DFT results

Calculations on CuAu-ordered Ga2PAs (space group P-4m2) (+1.5% biaxial strain in the (001) plane) with PBEsol yield a G_Hill of 46.96 GPa, a VRH-averaged elastic modulus E of 115.7 GPa, a C11 of 140.1 GPa, a C12 of 24.25 GPa and a C13 of 51.67 GPa. In experiments on AlSb (F-43m), the shear modulus is 31.9 GPa, the Young's modulus is 79.4 GPa (zincblende, isotropic polycrystal average), the C11 is 89.4 GPa (300 K), the C12 is 44.3 GPa (300 K), the C44 is 41.55 GPa (sphalerite, 300 K, ultrasonic wave propagation) and the Poisson's ratio is 0.268 (isotropic average of measured elastic constants). Calculations on AlSb (space group F-43m) with PET-OMAD-S (machine-learned potential) yield a G_Hill of 29.35 GPa, a VRH-averaged elastic modulus E of 73.01 GPa, a C11 of 74.40 GPa, a C12 of 34.00 GPa, a C44 of 37.71 GPa and a Hill-averaged Poisson ratio of 0.244. Calculations on K2Te (space group Fm-3m) (P = 3 GPa) with PBEsol yield a G_Hill of 5.92 GPa, a VRH-averaged elastic modulus E of 16.53 GPa, a C11 of 35.04 GPa, a C12 of 22.84 GPa and a C44 of 5.80 GPa. With PBEsol, we obtain for ordered In0.5Al0.5P (space group P3m1) a G_Hill of 37.00 GPa, a VRH-averaged elastic modulus E of 95.44 GPa, a C11 of 128.5 GPa, a C12 of 54.01 GPa and a C13 of 40.72 GPa. Calculations on cubic Na3Sb (space group Fm-3m) with PBEsol yield a G_Hill of 11.90 GPa, a VRH-averaged elastic modulus E of 30.44 GPa, a C11 of 27.15 GPa, a C12 of 20.84 GPa and a C44 of 26.41 GPa. With PBEsol, we obtain for B1 SrS a G_Hill of 34.62 GPa, a VRH-averaged elastic modulus E of 85.38 GPa, a C11 of 123.2 GPa, a C12 of 18.36 GPa and a C44 of 26.08 GPa. Calculations on ordered ZnSe0.5Te0.5 (space group R3m) with PET-OMAD-S (machine-learned potential) yield a G_Hill of 24.42 GPa, a VRH-averaged elastic modulus E of 63.74 GPa, a C11 of 93.75 GPa, a C12 of 36.59 GPa, a C13 of 32.31 GPa and a C33 of 100.0 GPa. Experiment gives SnSe (Pnma) a shear modulus of 9.7 GPa (ultrasonic pulse echo) and a Young's modulus of 26.4 GPa (ultrasonic pulse echo). Experiment gives SnSe (α, Pnma) a Poisson's ratio of 0.22. Calculations on NaCl-type SnSe with PBEsol yield a G_Hill of 32.40 GPa, a VRH-averaged elastic modulus E of 81.49 GPa, a C11 of 146.3 GPa, a C12 of 10.81 GPa, a C44 of 18.79 GPa and a Hill-averaged Poisson ratio of 0.257. With PBEsol, we obtain for ordered Mg0.25Cd0.75Te (space group Cm) a G_Hill of 12.80 GPa, a VRH-averaged elastic modulus E of 34.70 GPa, a highest zone-center phonon frequency of the computed cell of 252.0 1/cm, an E_mix (ref. CdTe and MgTe, both P63mc) of 1.977 meV per atom, a Hill-averaged Poisson ratio of 0.355 and a vL (polycrystal) of 3.273 km s⁻¹. With PBEsol, we obtain for AlBAs2 (space group P3m1) a G_Hill of 59.57 GPa, a VRH-averaged elastic modulus E of 146.6 GPa, a C11 of 168.6 GPa, a C12 of 44.30 GPa and a C13 of 38.69 GPa. With PBEsol, we obtain for C15 LaRh2 (space group Fd-3m) (on the lattice of LaPt2) a G_Hill of 38.29 GPa, a VRH-averaged elastic modulus E of 103.1 GPa, a C11 of 145.5 GPa, a C12 of 95.57 GPa, a C44 of 51.03 GPa and a free-carrier plasma energy averaged over all directions of 3.465 eV. Calculations on RbYS2 (space group R-3m) with PBEsol yield a G_Hill of 28.79 GPa, a VRH-averaged elastic modulus E of 71.62 GPa, a C11 of 90.17 GPa, a C12 of 24.86 GPa and a C13 of 26.40 GPa.